The (010) face of SrBiO2Br [P21/m] (thickness t = 4.2 Å) was studied in HSE12, where its calculated direct gap E_g,dir equals 4.598 eV.
The (110) face of perite (PbBiO2Cl) (thickness t = 5.1 Å) was studied in PBEsol, where its calculated direct gap E_g,dir equals 2.769 eV. In the lab, PbBiO2Cl (Cmcm) shows an optical gap of 2.45 eV (at an unstated temperature, by diffuse reflectance, on a powder).
CdZn4SSe4 [I-4m2] was studied in r²SCAN, where its calculated direct gap E_g,dir equals 1.672 eV.
Within HISS, Hf2PtS3Se3 [Cm] is found to have a calculated direct gap E_g,dir of 1.953 eV and a hole effective mass (harmonic mean over directions) of 0.387 m_e.
Within PBEsol+D3, the (11-20) face of Mg2Cd3S3Se2 [R3m] (thickness t = 8.3 Å) is found to have a calculated direct gap E_g,dir of 2.011 eV.
Within r²SCAN, the (100) face of In3Al2As4Sb [Imm2] (thickness t = 8.5 Å) is found to have a calculated direct gap E_g,dir of 1.351 eV.
The (110) face of zinc-blende BePo [F-43m] (thickness t = 6.2 Å) was studied in HISS+SOC, where its calculated direct gap E_g,dir equals 2.484 eV.
Within PBEsol, the (11-20) surface of Rb2LiIrH6 [P-3m1] (11.8 Å film) is found to have a calculated direct gap E_g,dir of 2.431 eV.
The (11-20) face of RbZnP [P63/mmc] (thickness t = 8.1 Å) was studied in HSE06, where its calculated direct gap E_g,dir equals 1.949 eV.
The (010) face of CuNbO3 [P-1] (thickness t = 18.0 Å) was studied in HSE06, where its calculated direct gap E_g,dir equals 2.262 eV. As measured, bulk CuNbO3 (C2/m) has a smallest direct gap of 2.09 eV (powder, diffuse reflectance).
Ca2SnTe3 [Immm] was studied in HSE06, where its calculated direct gap E_g,dir equals 1.635 eV.
The (010) face of NbVO5 [P21/m] (thickness t = 9.2 Å) was studied in HISS, where its calculated direct gap E_g,dir equals 3.918 eV.
An isolated sheet of Sb2STe2 [R-3m] (2 monolayers) was studied in HSE06+D3, where its calculated direct gap E_g,dir equals 0.873 eV and its hole effective mass (harmonic mean over directions) equals 0.456 m_e.
The (010) face of Y2LuScO6 [P21/c] (thickness t = 5.5 Å) was studied in HSE06, where its calculated direct gap E_g,dir equals 4.534 eV.
An isolated sheet of SbAsO3 [P21/c] (3 monolayers) was studied in HISS, where its calculated direct gap E_g,dir equals 5.407 eV.
Within LDA, the (001) surface of Rb2K2OBr2 [I4/mmm] (8.6 Å film) is found to have a calculated direct gap E_g,dir of 1.430 eV.